DFT results

crystal & symmetry & system & theory & remark & result & measured \\
\hline
trigonal Y3PdAuAgIn3 & P3, no. 143 & neutral yttrium vacancy (V_Y), 27-atom cell & GGA-PBEsol & doubtful & density of electronic states g(E) within roughly 0.4 eV on either side of the Fermi level 0.525 states/eV per atom & - \\
monoclinic ordered PdNiGe1.25Si0.75 & Pm, no. 6 & - & GGA-PBEsol & - & density of electronic states g(E) within roughly 0.4 eV on either side of the Fermi level 0.306 states/eV per atom & - \\
Ni5SiAs & P4/mmm & Ge substituting for As, 1 in 4 & LDA & - & density of electronic states g(E) within roughly 0.4 eV on either side of the Fermi level 0.483 states/eV per atom & - \\
HfNiSi2 & P4/nmm & Zn substituting for Ni, 1 in 8 & LDA & - & density of electronic states g(E) within roughly 0.4 eV on either side of the Fermi level 0.554 states/eV per atom & - \\
cubic Fe3Ge & Pm-3m, no. 221 & - & LDA & - & density of electronic states g(E) within roughly 0.4 eV on either side of the Fermi level 1.050 states/eV per atom; largest atomic spin magnetic moment 2.153 Bohr magnetons & ordered moment 2.2 μB (for Fe, by magnetisation measurements) \\
tetragonal MnCo7 & P4/mmm, no. 123 & neutral cobalt vacancy (V_Co) (site 4 of 4), 32-atom cell & r²SCAN & - & density of electronic states g(E) within roughly 0.4 eV on either side of the Fermi level 0.685 states/eV per atom; near-E_F spin polarization -59.85 %; net μ_spin per cell 63.81 Bohr magnetons; largest atomic spin magnetic moment 3.620 Bohr magnetons & - \\
cubic NiSi2 & Fm-3m, no. 225 & nickel-site rhodium (Rh_Ni), 1 in 8 & HSE & - & density of electronic states g(E) within roughly 0.4 eV on either side of the Fermi level 0.209 states/eV per atom & - \\
delta-Pd2Al3 & - & - & GGA-PBEsol & - & density of electronic states g(E) within roughly 0.4 eV on either side of the Fermi level 0.236 states/eV per atom & - \\